First-principles data

[GGA-PBE] In2GaAl3N6 (Cm), -0.75% biaxial strain in the (001) plane (remark: doubtful): hole mass (harmonic mean over directions) = 0.596 m_e
[PET-OMat-S (machine-learned potential)] Ni3P (Pm-3m, #221): volume = 10.6 Å³ per atom [experiment: Ni3P (I-4): volume = 10.98 Å³/atom (diffraction)]
[PBE+D3(BJ)] ZrSnS2Se2 (Pm, #6), +1.2% biaxial strain parallel to (100): longest distance from Se to its first shell of neighbours = 2.795 Å
[GGA-PBE] CrFeB2 (I41md, #109), uniaxially strained by +2% along [110], zero transverse strain: net moment = 0.49 μB per atom
[TPSS] simple hexagonal Sn: calculated band gap = 0.00 eV [experiment: Sn (α (gray tin), Fd-3m): band gap = 0.0 eV (zero-gap)]
[DFT-LDA] HfGeO4 (Cmmm, #65), +1% biaxial strain parallel to (001): lattice constant a = 6.519 Å, lattice constant b = 6.642 Å, lattice constant c = 3.004 Å, density = 8.047 g/cm³, mean distance to the nearest neighbour = 1.932 Å, shortest distance from O to its first shell of neighbours = 1.894 Å
[HSE06@PBE] GeSi13 (Cm, #8), -3% biaxial strain parallel to (001): calculated band gap = 0.73 eV
[GGA-PBE] SrFe2ZrO6 (R32, #155): density of states within about 0.2 eV of the Fermi level = 0.455 states/eV per atom, spin polarisation near the Fermi level = -66.12 %, largest spin moment on one atom = 3.094 μB
[revTPSS] PbSrTi2O6 (P4/mmm, #123): volume = 12.2 Å³ per atom
[MACE-MPA-0 (machine-learned potential)] CdSnSeTe (R3m, #160): energy of formation = -0.39 eV per atom
[DFT-LDA] AuCrO2 (C2/m, #12): bulk modulus = 196 GPa
[DFT-LDA] Ta6NbC7 (Immm) (remark: doubtful: it includes the strain energy of another functional's geometry): energy of formation = -0.72 eV per atom
[GGA-PBEsol] HfZr2WI12 (R-3m, #166): volume = 44.1 Å³ per atom
[DFT-LDA] CsRbMgSe2 (P-4m2, #115): elastic Debye temperature = 171.1 K
[MACE-MPA-0 (machine-learned potential)] ordered PbHf0.8Zr0.2O3 (Cmm2, #35), -1% biaxial strain parallel to (001): volume = 14.6 Å³ per atom
[mBJ] ordered Mg0.5Cd0.25Zn0.25S (I-42m, #121), -2.4% biaxial strain parallel to (001): calculated smallest direct gap = 3.772 eV